Computed values

crystal  space group  system  method  calculated minimum direct band gap [eV]  observed
CdCl2  R-3m  freestanding sheet, 1 layer  PBEsol+D3(BJ)  4.003  bulk CdCl2 (R-3m): band gap 6.4 eV (single crystal, near-normal-incidence reflectance)
rosiaite (PbSb2O6)  -  (11-20) surface, 10.8 Å film  HSE06  3.535  -
SnSiO4  P-421m  (100) surface, 9.1 Å film  PBE0@PBE  4.600  -
Mg2STe  P3m1  -  HSE06  2.456  -
Mg3H2Cl4  I4/mmm  (100) surface, 7.3 Å film  HSE06@PBE  5.680  -
zinc-blende SiGe  F-43m  (110) surface, 11.8 Å film, hydrogen-capped  r²SCAN  1.216  -
ZrPtS2Se2  Pm  freestanding sheet, 4 layers  PBE+D3(BJ)  0.370  -
ScTlS2  P63/mmc  (11-20) surface, 9.5 Å film  LDA  1.346  -
W3S5Te  Cm  freestanding sheet, 2 layers  HSE06@PBE  1.632  -
TiO2  Pnma  (010) surface, 3.7 Å film  HSE06  5.111  bulk TiO2 (anatase, I41/amd): smallest direct gap 3.5 eV
thortveitite-type In2Si2O7  -  (110) surface, 15.6 Å film  HSE06@PBE  4.391  -
beta-Si3N4  P63/m  -  PW91  4.425  Si3N4 (c (cubic), Fd-3m): band gap 4.8 eV